niobium indium nitride Nb$_2$InN (P6$_3$/mmc), spin-orbit: if heavy; r2SCAN with the coupling to phonons; electronic heat capacity coefficient calculated with r2SCAN, after any correction for spin-orbit interaction 8.27 mJ/(mol K²)
chalcopyrite ZnSiAs2 (I-42d); an independent-particle absorption spectrum (r2SCAN+rVV10, shifted to HSE06's gap); calculated absorption onset offset E$_{onset}$ − E$_g$ 0.51 eV; birefringence at 589 nm 0.100; real refractive index (589 nm) 3.72; vs expt.: refractive index 3.1 (experimental value quoted from a compilation)
strontium nickel hydride SrNiH$_3$ (Pm$\bar{3}$m); r²SCAN; crystal density 5.07 g/cm3; energy relative to competing phases 27 meV/atom; cohesive energy per atom 3.14 eV per atom; electronic DOS g(E$_F$) 0.18 per eV per atom
HfSi$_2$O$_6$ (C2/c); r²SCAN; static dielectric constant 7
antiperovskite SnBa$_3$O (211) surface; r2SCAN+rVV10; WF 2.1 eV
magnesium zinc oxide MgZn$_2$O$_3$ (Imm2), temperature: 300; Boltzmann equation in r2SCAN; mean phonon thermal conductivity at 300 K calculated with the r2SCAN functional 34.5 W/mK; minimum over directions of the lattice thermal conductivity κ$_l$ at 300 K from r2SCAN Boltzmann transport 29.74 W/mK; r2SCAN Boltzmann-transport lattice thermal conductivity anisotropy (highest/lowest direction) at 300 K 1.37; mean fractional phonon linewidth at T = 300 K from r²SCAN Boltzmann transport calculations 1.00 %; relative coherence contribution to the lattice thermal conductivity at 300 K (BTE, r2SCAN) 0.00 %
Sn$_2$Ag$_3$Si$_3$P$_6$ (I$\bar{4}$3m), temperature: 600, bands: hse06, carriers: holes, doping: 19; perturbation theory (r2SCAN); high-frequency dielectric constant ε$_∞$ used in the AMSET calculation 21.5
CaTiTaVCo2RuSb4 (R3m); r²SCAN; shear modulus μ 57 GPa; E-modulus 146 GPa
cesium nickel molybdenum oxide Cs$_2$Ni$_2$Mo$_3$O$_{12}$ (P2$_1$3), temperature: 300, mass of: Cs, mass: 23.0; Boltzmann equation in r2SCAN+U, with Cs's mass set to 23; mean relative phonon linewidth at 300 K (BTE, r2SCAN+U, one element's mass changed) 4.79 %; interband tunnelling share of the lattice thermal conductivity at 300 K (Boltzmann equation, r²SCAN+U, modified mass for one element) 55.60 %; proportion of heat-carrying phonon scattering caused by 4-phonon interactions at 300 K (Peierls-Boltzmann equation, r2SCAN with a Hubbard U correction, one element assigned a different mass) 23.3 %; Λ$_{50}$ at 300 K (phonon BTE, r2SCAN+U, mass of one element changed) 22.9 nm
rhodium silicide Rh$_5$Si$_3$ (Pbam), (111) face; r²SCAN; surface energy γ 2.0 J/m^2
SrPbLa2Ga2O8 (P21); HSE06; calculated band-gap energy 4.9 eV
rhodium tin antimonide Rh$_3$Sn$_2$Sb (P$\bar{6}$2m); PBEsol; formation enthalpy -0.4 eV per atom
InZnSbTe (Cc); r2SCAN+rVV10; crystal density 5.67 g/cm3; energy relative to competing phases 47 meV/atom; cohesive energy per atom 2.73 eV per atom
Na3AgTe2 (Ibam); r2SCAN+rVV10; bulk modulus K 22 GPa
CsI$_2$Cl$_5$ (P$\bar{1}$); r2SCAN+rVV10; mean atomic volume 33 Å³/atom
inverse spinel Al$_2$NiO$_4$ (Imma); r2SCAN+U; bulk modulus K 226 GPa
CaMgO2 (R-3m); an optimally tuned hybrid (PBE-based); calculated band gap indirectness (E$_{dir}$ − E$_g$) from the optimally tuned hybrid 0.00 eV; tuned amount of Fock exchange in the short range 30.1 %; spread of the Wannier function used for tuning 1.05 Å²
Sc$_2$Os$_3$Al intermetallic (P6$_3$/mmc); LDA; bulk modulus K 217 GPa
terbium scandium selenide TbScSe$_2$ (P$\bar{3}$m1), (10$\bar{1}$0) face; r²SCAN; surface energy γ 0.8 J/m^2
Re$_2$CrMgLi$_2$B$_6$P$_{12}$ (Cm), temperature: 300; Boltzmann equation in the hybrid HSE06; direction-averaged lattice thermal conductivity κ$_{lat}$ at 300 K from the HSE06 phonon BTE 11.27 W/mK; LTC in the most thermally resistive direction at 300 K from the phonon Boltzmann equation at the HSE06 level 2.58 W/mK; ratio of κ$_L$ along the most conductive direction to that along the least conductive at 300 K (Boltzmann transport, HSE06) 6.14; mean ratio of phonon linewidth to phonon frequency at 300 K from the Boltzmann equation with HSE06 force constants 0.59 %; ratio of coherences' conductivity κ$_C$ to total lattice thermal conductivity at 300 K (Boltzmann equation, HSE06) 3.67 %
platinum indium arsenide Pt$_2$InAs (P$\bar{6}$m2); r2SCAN+rVV10; net magnetic moment μ 0.0 μ_B/atom
β-Al$_2$Ca$_3$N$_4$ (001) surface; r²SCAN; surface energy γ 1.4 J/m^2
zinc arsenide ZnAs$_2$ (P4$_1$2$_1$2); r2SCAN+rVV10; bulk modulus K 64 GPa; vs expt.: ZnAs2 (P21/c): bulk modulus 56 GPa
lanthanum niobium oxide LaNbO$_4$ (C2/c); r²SCAN; mean atomic volume 14 Å³/atom
silver beryllium tin telluride Ag$_2$BeSnTe$_4$ (I$\bar{4}$2m), temperature: 300; Boltzmann equation in PET-MAD, on a structure that the potential relaxed and DFT didn't; directionally averaged lattice contribution to the thermal conductivity at 300 K (MLFF + BTE) 3.04 W/mK; κ$_L$ along the highest-κ$_L$ direction (BTE, MLIP, 300 K) 3.19 W/mK; lattice contribution to the thermal conductivity at 300 K, minimized over direction (Boltzmann equation, ML interatomic potential) 2.73 W/mK; max/min LTC anisotropy at 300 K (MLIP-BTE) 1.17; orientation-averaged phonon thermal conductivity at 300 K excluding phonon-isotope scattering (BTE with MLIP force constants) 3.07 W/mK; average phonon broadening relative to mode frequency at 300 K from the BTE with a machine-learning force field 1.81 %
Li2NiSnO4 (P4122), temperature: 300; r2SCAN+U; r2SCAN+U BTE 4ph share of heat-carrying phonon scattering at T = 300 K 16.1 %; mean free path at which the normalized cumulative κ$_{ph}$ reaches 0.5 at 300 K in r²SCAN+U BTE calculations 35.4 nm
Li3BO (R-3m); r²SCAN; crystal density 1.66 g/cm3; energy relative to competing phases 118 meV/atom; cohesive energy per atom 3.92 eV per atom; electronic DOS g(E$_F$) 0.10 per eV per atom
As2Te2Se (P21/c), temperature: 600, bands: hse06, carriers: electrons, doping: 19; phonons at Γ and the response to a field (r2SCAN+D4); static dielectric constant ε$_s$ (AMSET input) 16.5; effective polar optical phonon energy ħω_po 12 meV
potassium strontium tantalum oxide KSr$_3$Ta$_4$O$_{12}$ (P$\bar{6}$m2); r²SCAN (remark: only rough, in a semimetal); principal plasma energy ratio ħω_p,mid/ħω_p,max 0.30
Hg$_3$Cs$_2$SiTe$_6$ (001) surface (C2/c); r²SCAN; ionization potential 4.2 eV
ScCaB$_3$O$_7$ (Cmm2); DD-r2SCANH; calculated band-gap energy 8.0 eV
ordered GeSb$_{0.5}$As$_{1.5}$ (P3m1); r2SCAN+rVV10; formation enthalpy 0.0 eV per atom